Computed values

Within PBEsol, cubic Pd7Co (Fm-3m) (remark: without LO-TO splitting) is found to have a highest Γ-point phonon frequency of 249 cm⁻¹.
orthorhombic W2NbGe2Si4 (Fmm2) (-1.5% [010] uniaxial strain) was studied in r2SCAN, where its lattice constant a equals 4.645 Å, its cell length b equals 7.915 Å, its c lattice constant equals 13.91 Å, its theoretical density equals 9.330 g/cc, its mean nearest-neighbour (NN) spacing equals 2.614 Å and its d_min(Si–first shell) equals 2.588 Å.
Experimentally, C6H14N4O4S2 (P-1) at ambient pressure has a volume of 10.85 Å³/atom (300 K, diffraction). triclinic C6H14N4O4S2 (P-1) (under an applied pressure of 0.5 GPa) was studied in rVV10, where its volume per atom equals 9.6 Å³ per atom.
orthorhombic SnHg2Cu4GeTe8 (Amm2) was studied in MACE-MPA-0 (machine-learned potential), where its volume per atom equals 30.6 Å³ per atom.
orthorhombic Si2CSn (Pmm2) (under an applied pressure of 3 GPa) was studied in HSE06 (remark: doubtful: the average over energy may be far from the value at the Fermi level itself, and can even change the other way), where its electronic density of states near the Fermi level (within about 0.2 eV) equals 0.304 states/eV per atom.
Within WC, orthorhombic ZnMnSc2 (Cmmm) (parallel (FM) spin order) is found to have a magnetic moment of 0.41 μB/atom.
InGa3P2Sb2 (I-4m2) was studied in r2SCAN, where its volume per atom equals 25.9 Å³ per atom.
rhombohedral RhCr (R-3m) was studied in r2SCAN (remark: not the ground state; doubtful), where its theoretical band gap equals 0.00 eV.
orthorhombic GaAg7 (Fmmm) was studied in PET-OMAD-S (machine-learned potential), where its bulk modulus K equals 110 GPa.
monoclinic Ge2H8NO2P (P21/c) was studied in rVV10 (remark: doubtful: it relaxed to a cell whose proportions differ from the given one's by over 8%), where its bulk modulus K equals 11 GPa.
Within r2SCAN+D3(BJ), monoclinic C6Cl2N4S2 (P21/c) (under an applied pressure of 4 GPa) is found to have a hole effective mass (harmonic mean over directions) of 2.515 m_0.
monoclinic Mg3Pb3Se2Te4 (Cm) was studied in HSE06, where its theoretical band gap equals 1.75 eV.
CdZn3GeO6 (R3m) was studied in SevenNet-l3i5 (machine-learned potential) (remark: without LO-TO splitting), where its highest Γ-point phonon frequency equals 577 cm⁻¹.
Within r2SCAN, orthorhombic MgSiN2 (Pna21) (-0.8% uniaxial strain along [001]) is found to have a hole effective mass (harmonic mean over directions) of 1.388 m_0, a ΔE vs. the undeformed cell of 0.694 meV atom⁻¹ and a uniaxial stress (tension positive) of -2.362 GPa.
Within rMS-RPBEl, K2SI3Br3 (Fmm2) is found to have an electron band mass of 0.32 m_0.
Within PET-OMat-S (machine-learned potential), monoclinic ScNa2SbS4 (P2/m) is found to have a heat of formation of -1.20 eV per atom.